PET-OMAD-S (machine-learned potential) run on Ta2O5 [Cmmm, #65], +2% biaxial strain in the (001) plane finished: volume per atom = 14.3 A^3/atom [observed: unstrained Ta2O5 (Pmmm): volume 12.73 Å³/atom (diffraction)]
WC run on Pb3SnGe4Si4 [P1, #1] finished: mean density of states in a window of roughly ±0.4 eV centred on EF = 0.122 states/eV per atom
DFT-HSE06 run on Al3Sn [Pm-3m] (remark: doubtful) finished: average electron speed at the Fermi level = 12.96 10⁵ m/s
rSCAN run on MgAuTa2 [P4/mmm, #123], on the lattice of Ta2AuAl finished: calculated band gap Eg = 0.00 eV
LDA+SOC run on CaAg2Ga [R-3m] finished: mean density of states in a window of roughly ±0.2 eV centred on EF = 0.399 states/eV per atom, average electron speed at the Fermi level = 8.196 10⁵ m/s
DFT-HSE06 run on Al2GeTe [I-42d, #122] finished: calculated Eg^dir = 1.629 eV, orientationally averaged effective hole mass (harmonic average) = 0.228 mₑ
DFT-PBEsol run on SnInNb6 [Pm-3, #200], +1% uniaxial strain along [001] finished: mean density of states in a window of roughly ±0.2 eV centred on EF = 1.473 states/eV per atom, strain energy per atom = 0.920 meV atom⁻¹, longitudinal stress in uniaxial tension (+) or compression (−) = 1.519 GPa
rVV10 run on TaSn2Se4Te2 [C2/m, #12], +1% biaxial strain in the (001) plane finished: mean density of states in a window of roughly ±0.2 eV centred on EF = 0.504 states/eV per atom, strain energy per atom = 0.834 meV atom⁻¹, average in-plane stress (tensile positive) = 0.458 GPa
DFT-PBEsol run on Ta2LiKO6 [Fm-3m, #225] (remark: doubtful) finished: orientationally averaged effective hole mass (harmonic average) = 1.538 mₑ
DFT-PBEsol run on La2GeCN4F2 [C2/m] (remark: doubtful: the cell and its end members may not have kept one structure) finished: LaCN2F–LaGeN2F mixing energy (Cmcm endmembers as reference) = 31.65 meV atom⁻¹
DFT-r2SCAN run on CaPdAg4 [F-43m] finished: mean density of states in a window of roughly ±0.2 eV centred on EF = 0.258 states/eV per atom
DD-r2SCANH run on Al2CdS4 [I-4, #82], on the lattice of CdAl2Se4 finished: calculated Eg^dir = 4.323 eV [observed: unstrained Al2CdS4 (tetragonal, I-4): band gap 4.2 eV (approximate)]
HSE06+D3(BJ) run on MoNbS4 [Amm2, #38] finished: volume per atom = 17.4 A^3/atom
DFT-r2SCAN run on MgCdZn4O6 [P3m1] finished: orientationally averaged effective hole mass (harmonic average) = 0.863 mₑ
PET-OMAD-S (machine-learned potential) run on PtTiSi [Pnma, #62] finished: K0 = 187 GPa
r2SCAN+rVV10 run on FeMg3O4 [Pm-3m, #221] (remark: not the ground state) finished: net magnetization = 0.00 μ_B/atom
rVV10 run on Bi2OTe2 [C2/m, #12] (remark: without LO-TO splitting) finished: highest optical phonon frequency at Γ = 474 cm-1
DFT-HSE06 run on α-WO3 [P4/nmm, #129], +1.5% shear strain between [001] and [110] finished: lowest Γ-point phonon frequency excluding acoustic modes (imaginary reported as negative) = -188.0 cm-1
RS-DDH run on PbBa4O5 [I4, #79] finished: calculated band gap Eg = 3.93 eV
DFT-r2SCAN run on Ba4BiAsO8 [Cmmm], +1.5% uniaxial strain along [100] finished: calculated Eg^dir = 2.241 eV
PET-OMat-S (machine-learned potential) run on Nb6MoPt [Pm-3] finished: GH = 60.09 GPa, polycrystalline Young's modulus (Hill) = 163.0 GPa, stiffness matrix element C11 = 317.7 GPa, stiffness matrix element C12 = 125.2 GPa, stiffness matrix element C44 = 43.42 GPa, Poisson's ratio (Voigt–Reuss–Hill average) = 0.356
DFT-PBEsol run on HfZr2Pt3Zn3 [Amm2] finished: enthalpy of formation = -0.82 eV per atom
HSE06+D3(BJ) run on Ge3Sn2S5Se5 [P3m1, #156] finished: calculated band gap Eg = 0.46 eV
DSH run on CsLiCdSe2 [I-4m2] finished: calculated Eg^dir = 3.267 eV